Simulation summary

Crystal & Space group & Case & Functional & Remark & Theoretical energy gap [eV] & experiment \\
\hline
ordered Ge$_{1.5}$Si$_{1.5}$N$_{4}$ & R3 & -4.5% biaxial strain in (0001), no Poisson relaxation & PBE0@PBE & - & 5.9 & - \\
ordered MgSn$_{0.5}$Si$_{0.5}$N$_{2}$ & Aem2 & - & HSE06 & - & 2.7 & - \\
wurtzite InN & P63mc & +3% biaxial strain in the (0001) plane, other dimensions held & HSEsol & doubtful: the step to a band edge, which was taken from another method's bands, may not hold here & 0.4 & unstrained InN (P63mc): band gap 0.7 eV (approximate) \\
NiAs-type PtBi & P6$_{3}$/mmc & - & optB88-vdW & - & 0.0 & band gap 0 eV (B8_1, a metal, no gap) \\
Ta3SbO10 & P4mm & - & HSE06@PBE & - & 3.2 & - \\
V$_{2}$Mo$_{2}$O$_{11}$ & R$\bar{3}$m & - & r²SCAN+D3(BJ)-ATM & - & 0.9 & - \\
Y$_{2}$GaSbN$_{4}$ & P3m1 & 3 GPa & PBE & - & 0.0 & - \\
MgGeN$_{2}$ & P3m1 & - & PBE & - & 0.3 & MgGeN2 (Pna21): band gap 4.28 eV (film, optical transmittance) \\